Calculated properties

## YKO2 [No. 166]
HSE06 results
calculated direct band gap: 5.82 eV

## CdRb2SiO4 [No. 20]
HSE06 results
calculated direct band gap: 4.45 eV

## orthorhombic SnCaO3
HSE06 results
calculated direct band gap: 4.29 eV

## LiTe2O4Cl [No. 123]
HSE06 results
calculated direct band gap: 2.27 eV

## K3ScBr6 [R-3]
HSE06 results
calculated direct band gap: 4.83 eV

## BaPoO3 [No. 62]
HSE06 results
calculated direct band gap: 4.59 eV

## Be7Te5Se2 [No. 4]
HSE06 results
calculated direct band gap: 3.29 eV
volumetric mass density: 4.92 g/cm³
formation energy with respect to competing phases: 25 meV atom⁻¹

## Y2O5C [No. 15]
HSE06 results
calculated direct band gap: 6.16 eV

## ordered In0.5Al1.5O3 [No. 33]
HSE06 results
calculated direct band gap: 5.18 eV

## ThTe3 [No. 11]
HSE06 results
calculated direct band gap: 1.11 eV

## PaCsO3 [No. 65]
HSE06 results
calculated direct band gap: 5.00 eV

## ThNCl [No. 129]
HSE06 results
calculated direct band gap: 4.08 eV
volumetric mass density: 8.05 g/cm³
formation energy with respect to competing phases: -299 meV atom⁻¹

## CsGaSe2-mC16 [C2/c]
HSE06 results
calculated direct band gap: 3.63 eV

## BaSbO2I [No. 129]
r2SCAN+rVV10 results
calculated direct band gap: 0.39 eV

## InTl2KCl4 [No. 44]
r2SCAN+rVV10 results
calculated direct band gap: 1.64 eV

## Sc2CBr2 [No. 166]
r2SCAN+rVV10 results
calculated direct band gap: 1.43 eV

## Zn5LiSiP9 [No. 62]
HSE06 results
calculated direct band gap: 0.75 eV

## stannite HgCu2GeS4 [No. 121]
r2SCAN results
calculated direct band gap: 0.26 eV
measured: HgCu2GeS4 (high-temperature orthorhombic, Pmn21): band gap 1.6 eV

## ordered Be3Te2I1.5Br0.5 [No. 122]
HSE06 results
calculated direct band gap: 3.45 eV

## Bi2CdO6 [P-31m]
HSE06 results
calculated direct band gap: 1.61 eV

## Rb4KF5 [I4/m]
HSE06 results
calculated direct band gap: 7.75 eV

## 3R-CuYO2
HSE06 results
calculated direct band gap: 4.02 eV

## PbLi2F6 [No. 162]
HSE06 results
calculated direct band gap: 5.42 eV

## PbCl2-type BaBrCl
HSE06 results
calculated direct band gap: 5.61 eV

## chalcopyrite AlCuTe2
HSE06 results
calculated direct band gap: 2.20 eV
measured: band gap 2.06 eV (approximate)

## Hg4SiSe6 [No. 9]
HSE06 results
calculated direct band gap: 0.73 eV

## ZnAs2O4 [No. 14]
HSE06 results
calculated direct band gap: 5.03 eV

## LaRbO2 [No. 194]
HSE06 results
calculated direct band gap: 5.03 eV

## CuY2CsO4 [No. 187]
r2SCAN+rVV10 results
calculated direct band gap: 2.44 eV

## NbS2Cl2 [No. 12]
HSE06 results
calculated direct band gap: 2.40 eV

## Sm2O3 [P-3m1]
HSE06 results
remark: 4f levels left out
calculated direct band gap: 5.92 eV
measured: Sm2O3 (cubic bixbyite, Ia-3): band gap 4.81 eV (powder, diffuse reflectance)

## NiBaF6 [No. 166]
r2SCAN+U results
calculated direct band gap: 2.40 eV